Computed values

compound	space group	case	theory	remark	result	experiment
TiNb3C2P2	P3m1, trigonal	-	BEEF-vdW	doubtful: it includes the strain energy of another functional's geometry	energy of formation -0.89 eV per atom	-
Ru4NiPdAl4	Amm2, orthorhombic	-	PBEsol	-	lattice constant a 4.165 Å; lattice constant b 4.166 Å; lattice constant c 15.17 Å; density 8.549 g/cm³; mean distance to the nearest neighbour 2.543 Å; shortest distance from Al to its first shell of neighbours 2.520 Å	-
zinc-blende CdSe	F-43m	-	PBEsol	-	volume 28.2 Å³ per atom	CdSe (P63mc): volume 28.05 Å³/atom (diffraction)
NbW2Mo	Fm-3m, cubic	-	PBEsol	-	elastic Debye temperature 386.2 K	-
Zn2In3	P-3m1, trigonal	-	PBEsol	-	energy of formation 0.11 eV per atom	-
rubidium hexabromotellurate	I4/m, tetragonal	-	HSE06	-	lattice constant a 7.720 Å; lattice constant c 11.20 Å; density 3.869 g/cm³; mean distance to the nearest neighbour 2.913 Å	-
zinc-blende CdTe	F-43m	+2% biaxial strain in the (111) plane, other dimensions held	Stillinger-Weber (force field)	-	energy relative to the unstrained cell 8.292 meV/atom; mean in-plane stress, positive in tension 1.886 GPa	-
KFeO6Cl	P312, trigonal	-	r²SCAN+rVV10	-	volume 12.5 Å³ per atom	-